Formula	Space group	observed	Theory	Result
AuReO<sub>4</sub>	Cmcm	-	r²SCAN	ΔH<sub>f</sub> -1.20 eV per atom
Mg<sub>2</sub>NiPtSb<sub>2</sub>	P-4m2	-	r2SCAN+rVV10	volume per atom 19.3 A^3/atom
Li<sub>4</sub>SiO<sub>4</sub> (tetralithium silicate)	P4<sub>2</sub>/m	Li4SiO4 (P21/m): formation enthalpy = -543.2 kcal/mol, or -2.617 eV/atom (single crystal, 298 K)	r²SCAN	ΔH<sub>f</sub> -2.53 eV per atom
TaWS<sub>4</sub>	Pm	-	rev-vdW-DF2	total magnetic moment per atom 0.00 μ_B/atom
zinc-blende indium monophosphide	F-43m	volume = 25.41 Å³/atom (diffraction)	r2SCAN+rVV10	volume per atom 25.5 A^3/atom
Lu<sub>2</sub>CoGa<sub>8</sub>	P4/mmm	-	r²SCAN	ΔH<sub>f</sub> -0.46 eV per atom
La<sub>2</sub>NiPt	Amm2	-	linear response in PBEsol	electron-phonon interaction constant λ 0.49
La2Th	P63mc	-	r²SCAN	ρ 7.99 g/cm3; E<sub>coh</sub> 4.60 eV per atom; N(E<sub>F</sub>) 1.23 per eV per atom